Computed values

[GGA-PBEsol] MoZrK2O6 [P4/mmm]: V/N = 13.2 Å^3/atom
[rSCAN] Al2NiCo [P4/mmm], at 6 GPa: V/N = 11.1 Å^3/atom
[PET-MAD-S 1.6 (machine-learned potential)] orthorhombic AlCsH4: V/N = 19.5 Å^3/atom
[GGA-PBEsol] RhPtCu6 [P-6m2]: V/N = 12.2 Å^3/atom
[GGA-PBE] CdZn2S3 [P3m1], -2.4% uniaxial strain along [1-100]: V/N = 21.8 Å^3/atom
[GGA-PBEsol] Ti3SrO6 [R32]: V/N = 11.1 Å^3/atom
[PBE+D3(BJ)] AsSbNP [P3m1]: V/N = 20.2 Å^3/atom
[r²SCAN] NbTaLiKO6 [R3]: V/N = 12.4 Å^3/atom
[MACE-MPA-0 (machine-learned potential)] anti-K2NiF4-type Ca4Sb2O: V/N = 26.3 Å^3/atom [observed: volume = 25.53 Å³/atom (diffraction)]
[LDA] Na5RbS6 [Amm2], -1.5% (010) biaxial strain: V/N = 22.2 Å^3/atom
[GGA-PBEsol] Ga4AlYN6 [Cm]: V/N = 12.1 Å^3/atom
[MACE-MPA-0 (machine-learned potential)] rhombohedral perovskite MnLaO3: V/N = 12.5 Å^3/atom [observed: volume = 11.60 Å³/atom (diffraction)]
[GGA-PBE] LaB5C [P4mm]: V/N = 9.8 Å^3/atom
[MACE-MPA-0 (machine-learned potential)] Ti2YLaO6 [P4/mmm]: V/N = 12.1 Å^3/atom
[rev-vdW-DF2] SnCdS2 [P4mm]: V/N = 24.4 Å^3/atom
[r²SCAN] Nb2TaB2 [P4/mbm], +4.5% (001) biaxial strain: V/N = 13.5 Å^3/atom